First-principles data

Formula & Space group & System & Functional & Remark & Result & experiment \\
\hline
anatase-type zirconium(IV) oxide & - & - & HSE06@PBE & - & theoretical energy gap 5.89 eV & ZrO2 (phase not stated): band gap = 5.8 eV (gate oxide) \\
rhombohedral CuHFCl & #160 & +2% (0001) biaxial strain & r2SCAN+D4 & - & ΔE vs. the undeformed cell 3.925 meV per atom; average of the two in-plane principal stresses (tension taken as positive) 1.820 GPa & - \\
cubic TaBaO3 & #221 & - & DFT (LDA) & - & density of states N(E) averaged over approximately EF ± 0.2 eV 0.221 states/eV per atom & - \\
IrRh & Pmmm & -0.5% uniaxial strain along [001] & DFT (r2SCAN) & - & maximum distance from Rh to its first-shell neighbors 2.709 angstrom; mean transverse strain ε_trans 0.117 % & - \\
fcc nickel & - & - & DFT (LDA) & - & crystal density 9.723 g cm⁻³; average nearest-neighbor distance 2.420 angstrom; cell parameter a 3.423 angstrom; avg. NN distance at the Ni site (12 neighbors) 2.420 angstrom & density = 8.9 g/cm³ (fcc, 298 K), a = 3.516 Å (X-ray diffraction) \\
Pb5S4Se & I4/mmm & - & hybrid DFT (HSE06) & - & theoretical energy gap 0.51 eV & - \\
LiNbO3-type FeTiO3 & - & using the ScFeO3 cell parameters & DFT-PBEsol & doubtful & spin polarization near EF -99.96 %; maximum spin magnetic moment on a single atom 3.578 μ_B & unstrained FeTiO3 (R-3): ordered moment = 4 μB (for Fe, approximate, neutron diffraction) \\
tetragonal ordered CdSe0.5Te0.5 & #115 & - & DFT-PBE & - & crystal density 5.445 g cm⁻³; average nearest-neighbor distance 2.745 angstrom; cell parameter a 4.535 angstrom; lattice parameter c 6.396 angstrom; avg. NN distance at the Cd site (4 neighbors) 2.776 angstrom & - \\
trigonal VTi2Tl6F18 & #164 & - & PBE+U & - & enthalpy of formation -2.91 eV/atom & - \\
rhombohedral Al2ScBiO6 & #146 & using the BiFeAl2O6 cell parameters & hybrid DFT (HSE06) & - & theoretical smallest valence-to-conduction band gap at the same k-point 4.288 eV & - \\
monoclinic ZnBeO2 & #12 & - & DFT-PBEsol & without LO-TO splitting & highest phonon wavenumber at q = 0 (without LO–TO splitting) 1038 cm⁻¹ & - \\
monoclinic PtHfS4 & #10 & - & PBE+D3(BJ) & - & d_min(S–first shell) 2.418 angstrom; maximum distance from S to its first-shell neighbors 2.540 angstrom & - \\
cubic NbGaSr2O6 & #225 & - & PET-OMat-S+D3(BJ) (machine-learned potential) & - & cell volume per atom 12.6 Å³ per atom & - \\
hexagonal ReMoTe4 & #187 & - & DFT (r2SCAN) & - & total magnetic moment per atom 0.15 Bohr magnetons per atom & - \\
Sn2Si3Ge5 & C2 & -3% uniaxial strain along [100], other dimensions held & DFT-PBEsol & - & ΔE vs. the undeformed cell 9.250 meV per atom; longitudinal stress in uniaxial tension (+) or compression (−) -4.108 GPa & - \\
C36 Laves phase Co2Ti & - & - & DFT-PBEsol & - & cell volume per atom 11.7 Å³ per atom & Co2Ti (Fd-3m): volume = 12.55 Å³/atom (diffraction) \\
rock-salt lanthanum monoselenide & - & - & AM05 & - & density of states N(E) averaged over approximately EF ± 0.2 eV 0.614 states/eV per atom; ⟨vF⟩ 6.635 10⁵ m/s & - \\
trigonal TaGeSi & #153 & +2% (11-20) biaxial strain & DFT-PBEsol & - & lattice strain perpendicular to the (11-20) planes -0.917 % & - \\
monoclinic VTlGe2O6 & #15 & - & DFT (r2SCAN) & - & total magnetic moment per atom 0.20 Bohr magnetons per atom & - \\
tetragonal CrTi4N5 & #87 & - & DFT-PBEsol & - & enthalpy of formation -1.67 eV/atom & - \\
pseudocubic cadmium indium selenide & - & +2.25% shear, axes [110] and [001] & DFT-PBEsol & without LO-TO splitting & highest phonon wavenumber at q = 0 (without LO–TO splitting) 210 cm⁻¹ & - \\
Sn2ZrHfTe8 & - & sheet & DFT (r2SCAN) & - & density of states N(E) averaged over approximately EF ± 0.2 eV 0.264 states/eV per atom & - \\
KNbO3 & Pm-3m & - & r2SCAN+D3(BJ)-ATM & - & structural energy difference relative to the R3m form 7.92 meV per atom & - \\
rock-salt NbC & Fm-3m & on the lattice of NbN & PET-MAD-S 1.6 (machine-learned potential) & - & bulk elastic modulus 272 GPa & unstrained NbC (Fm-3m): bulk modulus = 296 GPa \\